Computed values

Calculations on hexagonal SnAu (space group P6$_{3}$/mmc) with r2SCAN+SOC yield a ΔH$_{f}$ of -0.01 eV/atom. Experiment gives it a formation enthalpy of -30.5 kJ/mol (at 273 K, by metal solution calorimetry).
Calculations on CdHgZnTe3 (space group Imm2) with SevenNet-l3i5 (machine-learned potential) yield a bulk modulus of 37 GPa.
With GGA-PBE, we obtain for wurtzite GaN a unit-cell parameter a of 3.219 Å, a unit-cell edge length c of 5.245 Å, a mass per unit volume of 5.909 g cm⁻³, a mean nearest-neighbour distance of 1.968 Å and a shortest Ga nearest-neighbor distance of 1.968 Å. In experiments on it, a = 3.189, c = 5.186 Å (wurtzite, single crystal, 5e+19 carriers per cm³, 298 K, high-pressure grown platelets) and the density is 6.1 g/cm³ (hexagonal, 293 K).
Calculations on CdZn2Te3 (space group C2221) with GGA-PBE yield a hole effective mass m$_{h}$* harmonically averaged over directions of 0.164 m0.
With PET-OMat-S (machine-learned potential), we obtain for tetragonal ZrMn$_{4}$Al$_{8}$ (space group I4/mmm) (at 4 GPa) a V/N of 13.9 Å^3/atom.
With PET-OMat-S (machine-learned potential), we obtain for tetragonal Mg$_{2}$PbBiBr$_{3}$ (space group P4/mmm) a bulk modulus of 31 GPa.
With GGA-PBE, we obtain for Ba2TiReO6 (space group Fm-3m) (fixed Sr2TiReO6 cell) a density of states within about 0.2 eV of the Fermi energy of 0.405 states/eV per atom.
With PET-OMat-S (machine-learned potential), we obtain for CuAu-ordered CuInSe$_{2}$ a frequency of the lowest Γ-point optical mode (negative values denote imaginary frequencies) of 50.23 1/cm.
Calculations on La2NiAlO6 (space group P4/mmm) with DFT-LDA (remark: doubtful) yield a highest spin magnetic moment among all atomic sites of 0.177 Bohr magnetons.
With GGA-PBE, we obtain for rhombohedral Cd$_{2}$Hg$_{2}$S$_{3}$Se (space group R3m) a V/N of 27.4 Å^3/atom.
Calculations on Lu2In3Ga3 (space group Pmm2) with PET-OMAD-S (machine-learned potential) yield a G$_{H}$ of 26.15 GPa and a VRH-averaged elastic modulus E of 69.16 GPa.
Calculations on hexagonal LiNbNCl (space group P-6m2) (at 9 GPa) with GGA-PBEsol yield a volume strain ε$_{V}$ of -9.754 %.
Calculations on monoclinic ZrTiNb$_{4}$N$_{6}$ (space group C2) (+1.6% isotropic strain within the (001) plane) with PET-OMAD-S (machine-learned potential) yield a V/N of 10.7 Å^3/atom.
With GGA-PBE, we obtain for orthorhombic TaNi$_{3}$ (ε_[001] = -3.6%, uniaxial) a density of states within about 0.2 eV of the Fermi energy of 0.621 states/eV per atom.
With MACE-MPA-0 (machine-learned potential), we obtain for orthorhombic NbVN$_{2}$ (space group Pmma) a frequency of the lowest Γ-point optical mode (negative values denote imaginary frequencies) of 71.83 1/cm.
Calculations on trigonal MgGeN$_{2}$ (space group P3m1) with MACE-MPA-0 (machine-learned potential) yield a G$_{H}$ of 67.70 GPa, a VRH-averaged elastic modulus E of 172.9 GPa, an elastic stiffness c11 of 227.2 GPa, an elastic stiffness c12 of 83.31 GPa, an elastic stiffness c13 of 68.95 GPa and an elastic stiffness c33 of 266.5 GPa.